{"formula": "TiW2HfSi4 (titanium tungsten hafnium silicide)", "sg": "Pmm2", "xc": "DFT-LDA", "cell volume per atom [Å3/atom]": 15}
{"formula": "anatase (O2Ti)", "case": "(001)-plane biaxial strain: +1.5%", "xc": "DFT (PBEsol)", "E_strained − E_unstrained [meV atom⁻¹]": 4.391, "⟨σ_∥⟩ (tension positive) [GPa]": 4.346}
{"formula": "BiNbO4", "sg": "Pnna", "xc": "HSE06@PBE", "calculated VBM–CBM gap [eV]": 4.5, "observed": "optical gap 3.08 eV (at an unstated temperature, by diffuse reflectance, on a polycrystal)"}
{"formula": "Li3As (lithium arsenide)", "sg": "P6/mmm", "xc": "DFT (PBEsol)", "cell volume per atom [Å3/atom]": 21, "observed": "Li3As (P63/mmc): volume 16.27 Å³/atom (diffraction)"}
{"formula": "KTlAl2H8 (potassium thallium aluminum hydride)", "sg": "Cmmm", "xc": "RPBE", "remark": "doubtful", "average electron effective mass [m₀]": 0.41}
{"formula": "Al2AsSb", "sg": "R3m", "case": "(10-10)-plane biaxial strain: +0.8%", "xc": "DFT-LDA", "E_strained − E_unstrained [meV atom⁻¹]": 1.298, "⟨σ_∥⟩ (tension positive) [GPa]": 1.019}
{"formula": "ScCuMn2S4 (scandium copper manganese sulfide)", "sg": "P4/mmm", "xc": "SCAN", "remark": "doubtful", "cell volume per atom [Å3/atom]": 18}
{"formula": "Ta-Ru compound TaRu", "sg": "P4/mmm", "case": "uniaxial [100] strain of +3.6%", "xc": "PET-OMAD-S (machine-learned potential)", "E_strained − E_unstrained [meV atom⁻¹]": 9.251, "stress along the uniaxial loading direction (positive for tension) [GPa]": 2.082}